{"compound": "Hg₂Mg₂S₃Se", "space_group": "Fmm2", "method": "r2SCAN", "a-axis lattice constant [Å]": 8.328, "b-axis length [Å]": 8.357, "lattice parameter c [Å]": 11.54}
{"compound": "MoTaW", "space_group": "Fmm2", "system": "(100) facet, slab thickness = 6.4 Å", "method": "PET-OMat-S (machine-learned potential)", "γ_surf [J/m^2]": 3.36}
{"compound": "BiSb₃Se₂Te₄", "space_group": "Cm", "system": "isolated sheet, 2-layer", "method": "PBEsol+D3(BJ)", "electron affinity [eV]": 4.50}
{"compound": "GeO₈Ti₃", "space_group": "P3m1", "method": "LDA", "mean atomic volume [Å³ per atom]": 22.7}
{"compound": "parascandolaite (F₃KMg)", "system": "neutral fluorine-site vacancy, vs. pure elements, 40 atoms/cell", "method": "r²SCAN+rVV10", "formation enthalpy [eV]": 7.33}
{"compound": "Zr3GeO8", "space_group": "I-42m", "method": "r2SCAN", "mean atomic volume [Å³ per atom]": 11.0, "observed": "volume = 10.91 Å³/atom (diffraction)"}
{"compound": "BrLaSe", "space_group": "Pnma", "method": "PBE", "a-axis lattice constant [Å]": 7.834, "b-axis length [Å]": 4.521, "lattice parameter c [Å]": 9.550}
{"compound": "Ba₂F₃H", "space_group": "R3m", "system": "(11-20) facet, slab thickness = 6.6 Å", "method": "PBE0@PBE", "E_vac − E_VBM [eV]": 5.04}
{"compound": "tetragonal WSi2", "space_group": "I4/mmm", "system": "(001) surface, 15.6 Å film", "method": "PBEsol", "γ_surf [J/m^2]": 2.82}
{"compound": "CaLi₂", "space_group": "Fd-3m", "system": "neutral calcium-site vacancy, supercell size: 24 atoms", "method": "LDA", "density of electronic states g(E) within roughly 0.4 eV on either side of the Fermi level [states/eV per atom]": 0.735}
{"compound": "monoclinic C₅Nb₆", "method": "PBE", "calculated energy band gap [eV]": 0.00, "observed": "C5Nb6 (phase not stated): band gap = 0 eV (a metal, no gap)"}
{"compound": "Fe₃Ni₄", "space_group": "C2/m", "method": "PBE", "shortest interatomic distance d_min [Å]": 2.482}
{"compound": "Cd₃Mg₃S₂Se₄", "space_group": "Cm", "method": "MACE-MPA-0 (machine-learned potential)", "B0 [GPa]": 45}
{"compound": "AlIn₂P₂Sb", "space_group": "Imm2", "method": "PBE", "direction-averaged hole mass mh (harmonic mean) [m_e]": 0.116}
{"compound": "Pt2GeSi", "space_group": "Pmc21", "system": "(010) surface, 6.1 Å film", "method": "PBE", "γ_surf [J/m^2]": 1.57}
{"compound": "BiSbSeTe2", "system": "sheet", "method": "PBE", "calculated energy band gap [eV]": 0.70}
{"compound": "B1 CTa", "system": "(001) facet, slab thickness = 11.2 Å", "method": "MACE-MPA-0 (machine-learned potential)", "γ_surf [J/m^2]": 1.92, "observed": "CTa (phase not stated): mean surface energy = 1.29 J/m² (1373 K)"}
{"compound": "TeZn", "method": "HSE06", "calculated energy band gap [eV]": 2.15, "observed": "band gap = 2.26 eV (bulk)"}
{"compound": "GeHg₂Li₄Mg", "space_group": "R3m", "system": "(11-20) facet, slab thickness = 11.4 Å", "method": "vdW-DF", "density of electronic states g(E) within roughly 0.2 eV on either side of the Fermi level [states/eV per atom]": 0.262}
{"compound": "BiBr", "space_group": "C2/m", "method": "r²SCAN+D3(BJ)", "calculated density [g/cc]": 6.843, "avg. NN distance rNN [Å]": 2.940, "a-axis lattice constant [Å]": 13.72, "b-axis length [Å]": 4.238, "lattice parameter c [Å]": 10.21, "conventional unit cell angle β [°]": 109.2}
{"compound": "Al₄CuRh", "space_group": "I422", "system": "aluminum-site cadmium, site fraction 1/16", "method": "PBEsol", "remark": "doubtful: it includes the strain energy of another functional's geometry", "substitutional energy [eV]": 0.84}
{"compound": "AlLaO₃", "space_group": "I4/mcm", "system": "(100) facet, slab thickness = 10.8 Å", "method": "LAK", "remark": "doubtful: it includes the strain energy of another functional's geometry", "γ_surf [J/m^2]": 1.47}
{"compound": "AsNiRh", "space_group": "P4/nmm", "system": "neutral arsenic-site vacancy, vs. pure elements, 24 atoms/cell", "method": "PBEsol", "formation enthalpy [eV]": 3.75}
{"compound": "delafossite CoO₂Pt", "system": "oxygen-site nitrogen, doped with 12.5% nitrogen", "method": "PBEsol", "remark": "doubtful", "density of electronic states g(E) within roughly 0.4 eV on either side of the Fermi level [states/eV per atom]": 0.384}
{"compound": "HfSSe", "space_group": "P3m1", "system": "isolated sheet, 3-layer", "method": "LDA", "calculated energy band gap [eV]": 0.43}
{"compound": "H₂O₆V₂Zr", "space_group": "P-3m1", "system": "isolated sheet, 2-layer", "method": "HSE03", "electron affinity [eV]": 4.72}
{"compound": "MoSSe", "space_group": "C2/m", "system": "isolated sheet, thickness 1 layer", "method": "HSE06@PBE", "calculated smallest valence-to-conduction band gap at the same k-point [eV]": 2.194}
{"compound": "pyrite-type SiP2", "space_group": "Pa-3", "system": "(001) surface, 11.4 Å film", "method": "PBE", "density of electronic states g(E) within roughly 0.2 eV on either side of the Fermi level [states/eV per atom]": 0.095}
{"compound": "CoNi2Si6", "space_group": "Immm", "method": "LDA", "a-axis lattice constant [Å]": 3.760, "b-axis length [Å]": 5.322, "lattice parameter c [Å]": 11.26, "calculated density [g/cc]": 5.084, "avg. NN distance rNN [Å]": 2.290, "shortest interatomic distance d_min [Å]": 2.283}
{"compound": "W2S3Te", "space_group": "Pmn21", "system": "sheet, 2 layers", "method": "LDA", "calculated energy band gap [eV]": 0.67}
{"compound": "Al₂InN₂P", "space_group": "P3m1", "system": "nitrogen-site carbon (next to 1 Al), site fraction 1/8", "method": "LDA", "density of electronic states g(E) within roughly 0.4 eV on either side of the Fermi level [states/eV per atom]": 0.089}
{"compound": "InAg3O2", "space_group": "R-3m", "method": "PBE", "density of electronic states g(E) within roughly 0.4 eV on either side of the Fermi level [states/eV per atom]": 0.103}